First-principles data

* Fe₂CoMn (P4/mmm, no. 123): DFT-PBEsol (remark: doubtful) near-EF spin polarization -2.78 %
* sodium iron trifluoride (NaFeF₃) (Cmcm, no. 63), ferromagnetic: DFT-PBE V/N 12.3 A^3/atom; vs measured: NaFeF3 (Cmcm): volume 11.95 Å³/atom (300 K, diffraction)
* Mg₂Cd₂Se₃Te (Cm, no. 8), (001) biaxial strain, ε = +2.4%: PET-OMat-S (machine-learned potential) V/N 30.6 A^3/atom
* SnGeO4 (Cmmm), +1% biaxial strain in the (001) plane: rigid-ion Morse (force field) total energy per atom referenced to zero strain 3.081 meV per atom, mean in-plane stress σ∥ (positive = tensile) 4.565 GPa
* Y₂InGaSe₆ (P6̄m2, no. 187), under 4 GPa: DFT (LDA) V/N 24.9 A^3/atom
* ZnSnO₂ (P4mm, no. 99): PBEsol+D3(BJ) V/N 15.5 A^3/atom
* InP₂N₃ (Cm, no. 8): PET-OMAD-S (machine-learned potential) formation energy -0.29 eV/atom
* Ga2PN (P-4m2), at 8 GPa: DFT-PBE unit-cell edge length a 3.494 Å, cell length c 4.904 Å, volumetric mass density 5.116 g/cm^3, mean nearest-neighbor separation 2.081 Å, shortest Ga nearest-neighbour distance 2.020 Å, maximum first-shell bond length around gallium 2.262 Å
* Cr₃Ta₃C₄ (P3̄m1, no. 164), under 5 GPa: LAK (remark: doubtful) V/N 11.9 A^3/atom
* HfGeO4 (P-4m2): DFT-PBE V/N 10.9 A^3/atom; vs measured: HfGeO4 (I41/a): volume 10.34 Å³/atom (diffraction)
* Li₂MnCl₄ (Fmmm, no. 69), (001) biaxial strain, ε = +1.5%: DFT-PBEsol magnetic moment per atom 0.00 μ_B/atom
* InSbS₃ (R3m, no. 160): TPSS (remark: doubtful: it includes the strain energy of another functional's geometry) formation energy -0.39 eV/atom
* beta-gallium oxide (C2/m, no. 12): DFT-PBEsol V/N 10.7 A^3/atom; vs measured: volume 10.44 Å³/atom (273 K, diffraction)
* GaAlPSb (Pmm2, no. 25): DFT-PBEsol V/N 24.3 A^3/atom
* elpasolite K₂LiScF₆, under 6 GPa: MACE-MPA-0 (machine-learned potential) vL (polycrystal) 6.005 km s⁻¹, isotropic aggregate VS 3.374 km s⁻¹, Debye temperature from elastic constants 478.9 K
* MgZn₄O₅ (R3̄m, no. 166): DFT-PBE K0 163 GPa
* NiNaF₃ (Pm3̄m, no. 221), in the unit cell of NiHgF₃: DFT-PBEsol (remark: doubtful) K0 62 GPa
* In₅Sb₃As₂ (I4̄m2, no. 119): DFT-PBEsol K0 47 GPa
* γ-gallium selenide (R3m, no. 160), +2% biaxial strain in (0001), no Poisson relaxation: DFT-r2SCAN theoretical Eg^dir 1.051 eV; vs measured: unstrained GaSe (R3m): band gap 2.1 eV (Photoluminescence)
* Ga3AlN4 (Cm), +2.4% uniaxial strain along [001], other dimensions held: DFT-PBEsol total energy per atom referenced to zero strain 6.716 meV per atom, uniaxial stress (tension positive) 8.132 GPa
* MgCo₆Ga₆ (P6/mmm, no. 191): PET-OMat-S (machine-learned potential) lowest Γ-point phonon frequency excluding acoustic modes (imaginary reported as negative) 41.06 cm⁻¹
* CaZrO₂Se (P4/mmm, no. 123): DFT (LDA) V/N 17.6 A^3/atom
* WMoSe4, sheet: PBE+U (remark: without LO-TO splitting) highest phonon wavenumber at q = 0 (without LO–TO splitting) 331 cm⁻¹
* sylvanite AuAgTe₄, (100) biaxial strain, ε = -4.5%: DFT-r2SCAN mean in-plane stress σ∥ (positive = tensile) -3.353 GPa
* Pb2SSe (Pmm2): revPBE (remark: doubtful) effective mass of electrons 0.15 m0
* Fe2Co7Ni (P3m1), +4.5% biaxial strain in the (0001) plane: DFT-PBE DOS near EF (about ±0.2 eV) 1.217 states/eV per atom, near-EF spin polarization -72.39 %, largest single-site spin moment (m_max) 2.585 Bohr magnetons, total energy per atom referenced to zero strain 48.07 meV per atom, mean in-plane stress σ∥ (positive = tensile) 13.18 GPa
* WMoS₄, ultrathin sheet: revPBE theoretical energy gap 1.66 eV
* BAlN₂ (P4̄m2, no. 115): PBE+D3(BJ) V/N 8.0 A^3/atom
* RbZn₂BO₃Cl₂ (R32, no. 155): SCAN effective mass of electrons 0.49 m0
* B₆N₅P (R32, no. 155), under 2 GPa: rev-vdW-DF2 V/N 9.8 A^3/atom
* LiCuMnF4 (Imma): PBE+U largest single-site spin moment (m_max) 4.670 Bohr magnetons
* Ba₂RuTaO₆ (P4/mmm, no. 123): DFT-PBE V/N 13.6 A^3/atom